When SnHf2O6 in C222 is calculated with HSE06@PBE, the calculated smallest direct gap is 5.399 eV.
When Ga2AlN3 in P3m1 is calculated with PBE, the hole effective mass mh* harmonically averaged over directions is 0.447 m_e.
When MnCoPt3Ni3 in P4mm is calculated with PBEsol, the density of electronic states g(E) within roughly 0.2 eV on either side of the Fermi level is 1.255 states/eV per atom, the near-EF spin polarization is -48.52 % and the largest local spin magnetic moment μ_spin is 3.377 μ_B.
When SnWO5 in Pm is calculated with r2SCAN, the enthalpy of formation is -1.94 eV atom⁻¹.
When Zn7S2Se5 in R3m is calculated with SevenNet-l3i5 (machine-learned potential), the enthalpy of formation is -0.74 eV atom⁻¹.
In experiments on unstrained Hg3SO6 (P31), the volume is 14.37 Å³/atom (diffraction). We ran r2SCAN+D3(BJ) on schuetteite (Hg3SO6) in P3121 (+1.2% isotropic strain within the (0001) plane) and found that its V/N is 14.7 A^3/atom.
We ran r2SCAN on Si5GeN8 in Cc (+2% biaxial strain in (001), no Poisson relaxation) and found that its mean nearest-neighbour distance is 1.753 angstrom, its shortest N–neighbor distance in the first coordination shell is 1.731 angstrom and its longest N–neighbour distance in the first coordination sphere is 1.866 angstrom.
When In2GaAlN4 in Pc (+1.6% isotropic strain within the (001) plane) is calculated with PBEsol, the length of lattice vector a is 5.810 angstrom, the lattice constant b is 6.792 angstrom, the unit-cell edge length c is 5.684 angstrom, the calculated density is 5.985 g/cm^3, the mean nearest-neighbour distance is 1.986 angstrom and the shortest N–neighbor distance in the first coordination shell is 1.913 angstrom.